Compound, Symmetry, System, Theory, Remark, Result, experiment
SnSi₅C₆, P3m1, -, PBE, -, density 4.015 g/cm³; mean distance to the nearest neighbour 1.907 Å; lattice constant a 3.176 Å; lattice constant c 15.68 Å; mean distance from the Sn site to its 4 nearest neighbours 2.099 Å, -
Tl₃SbO₃, R3m, -, PBE, -, density 7.892 g/cm³; mean distance to the nearest neighbour 2.229 Å; lattice constant a 9.103 Å; lattice constant c 6.886 Å; mean distance from the O site to its first shell of neighbours 1.993 Å, -
silver gallium oxide (AgGaO₂), I4̄2d, -, PBE, -, density 6.163 g/cm³; mean distance to the nearest neighbour 2.006 Å; lattice constant a 5.149 Å; lattice constant c 8.521 Å; mean distance from the O site to its 4 nearest neighbours 2.138 Å, -
Ru, Im-3m, -, PBEsol, -, density 12.22 g/cm³; mean distance to the nearest neighbour 2.613 Å; lattice constant a 3.018 Å; mean distance from the Ru site to its 8 nearest neighbours 2.613 Å, "Ru (hcp, P63/mmc): density 12.41 g/cm³ (298 K)"
Ga₆Al₂N₇P, Cm, -, PBE, -, density 5.013 g/cm³; mean distance to the nearest neighbour 1.967 Å; lattice constant a 22.15 Å; lattice constant b 3.275 Å; lattice constant c 5.681 Å; β of the conventional cell 104.8 °, -
scandium aluminate (ScAlO₃), R32, -, PBEsol, -, density 3.968 g/cm³; mean distance to the nearest neighbour 1.956 Å; lattice constant a 5.063 Å; lattice constant c 13.56 Å; mean distance from the Sc site to its 6 nearest neighbours 2.102 Å, "ScAlO3 (perovskite, Pnma): density 4.28 g/cm³"
germanium monosulfide (GeS), P6₃/mmc, -, r2SCAN, -, density 4.307 g/cm³; mean distance to the nearest neighbour 2.729 Å; lattice constant a 3.725 Å; lattice constant c 6.716 Å; shortest distance from Ge to another atom 2.729 Å, GeS (amorphous): density 3.31 g/cm³ (freshly precipitated powder)
Cu2CoGeS4, I-42m, -, PBEsol, not the ground state, density 4.598 g/cm³; mean distance to the nearest neighbour 2.228 Å; lattice constant a 5.193 Å; lattice constant c 10.36 Å; mean distance from the Co site to its 4 nearest neighbours 2.209 Å, "density 4.37 g/cm³ (tetragonal, X-ray density), a = 5.307 Å (tetragonal)"
WMoN2, P-3m1, -, PBE, -, density 12.61 g/cm³; mean distance to the nearest neighbour 2.183 Å; lattice constant a 2.856 Å; lattice constant c 5.740 Å; mean distance from the W site to its 6 nearest neighbours 2.181 Å, -
wurtzite InAs, P63mc, -, PBE, -, density 5.318 g/cm³; mean distance to the nearest neighbour 2.677 Å; lattice constant a 4.367 Å; lattice constant c 7.174 Å; mean distance from the As site to its 4 nearest neighbours 2.680 Å, "a = 4.274 Å (wurtzite); InAs (zincblende, F-43m): density 5.667 g/cm³"
Pb₂NbRuO₆, P4/mmm, -, PBE, -, density 8.920 g/cm³; mean distance to the nearest neighbour 2.143 Å; lattice constant a 4.047 Å; lattice constant c 8.006 Å; mean distance from the Ru site to its 6 nearest neighbours 2.027 Å, -
1T-platinum diselenide, -, -, PBE+D3(BJ), -, density 9.876 g/cm³; mean distance to the nearest neighbour 2.526 Å; lattice constant a 3.772 Å; lattice constant c 4.819 Å; mean distance from the Pt site to its 6 nearest neighbours 2.526 Å, "density 9.53 g/cm³, a = 3.73, c = 5.07 Å (CdI2 type, X-ray diffraction)"
HfZr2VO8, Amm2, -, r2SCAN, -, density 6.888 g/cm³; mean distance to the nearest neighbour 1.989 Å; lattice constant a 3.524 Å; lattice constant b 7.080 Å; lattice constant c 10.43 Å; mean distance from the V site to its 4 nearest neighbours 1.947 Å, -
cubic cesium lead bromide, Pm3̄m, -, r2SCAN, -, density 4.609 g/cm³; mean distance to the nearest neighbour 3.213 Å; lattice constant a 5.934 Å; mean distance from the Pb site to its 6 nearest neighbours 2.967 Å, "a = 5.874 Å (cubic perovskite); CsPbBr3 (orthorhombic, Pnma): density 4.87 g/cm³ (300 K)"
Y₄GaN₅, R3m, -, PBEsol, -, density 4.958 g/cm³; mean distance to the nearest neighbour 2.162 Å; lattice constant a 3.605 Å; lattice constant c 44.22 Å; mean distance from the Y site to its 4 nearest neighbours 2.237 Å, -
h-scandium nitride, P6₃/mmc, -, PBE, -, density 3.604 g/cm³; mean distance to the nearest neighbour 2.154 Å; lattice constant a 3.731 Å; lattice constant c 4.507 Å; mean distance from the Sc site to its 4 nearest neighbours 2.179 Å, "ScN (B1, Fm-3m): density 4.21 g/cm³"
Li₂SnWSe₆, R3, -, PBEsol, -, density 5.447 g/cm³; mean distance to the nearest neighbour 2.516 Å; lattice constant a 6.544 Å; lattice constant c 19.49 Å; mean distance from the Se site to its first shell of neighbours 2.589 Å, -
Tl4GaAlSb6, Pm, -, r2SCAN, -, density 6.605 g/cm³; mean distance to the nearest neighbour 2.766 Å; lattice constant a 7.988 Å; lattice constant b 4.595 Å; lattice constant c 11.27 Å; β of the conventional cell 90.35 °, -
CoZnTe2, R-3m, -, PBEsol, -, density 7.833 g/cm³; mean distance to the nearest neighbour 2.646 Å; lattice constant a 3.784 Å; lattice constant c 19.46 Å; mean distance from the Co site to its 6 nearest neighbours 2.562 Å, -
copper(I) sulfide (Cu₂S), Pn3̄m, -, PBEsol, -, density 4.559 g/cm³; mean distance to the nearest neighbour 2.111 Å; lattice constant a 4.876 Å; mean distance from the S site to its 4 nearest neighbours 2.111 Å, "Cu2S (chalcocite, P21/c): density 5.8 g/cm³ (specific gravity)"
PrBi₂O₄Br, P4/mmm, -, PBEsol, -, density 8.366 g/cm³; mean distance to the nearest neighbour 2.419 Å; lattice constant a 3.934 Å; lattice constant c 9.012 Å; mean distance from the Br site to its 20 nearest neighbours 3.619 Å, "a = 3.938, c = 9.231 Å (diffraction)"
ordered Sr₀.₅Ba₀.₅ZrO₃, Fm3̄m, -, r2SCAN, -, density 5.734 g/cm³; mean distance to the nearest neighbour 2.262 Å, -
ZnScAlO₄, Imma, -, r2SCAN, -, density 4.491 g/cm³; mean distance to the nearest neighbour 1.956 Å; lattice constant a 5.839 Å; lattice constant b 6.059 Å; lattice constant c 8.416 Å; mean distance from the Sc site to its 6 nearest neighbours 2.077 Å, -
A15 V₃Sn, -, under biaxial strain of +1.5% in the (001) plane, PBE, -, density 7.284 g/cm³; mean distance to the nearest neighbour 2.512 Å; shortest distance from V to its first shell of neighbours 2.421 Å; longest distance from V to its first shell of neighbours 3.089 Å; strain normal to the (001) plane -1.712 %, -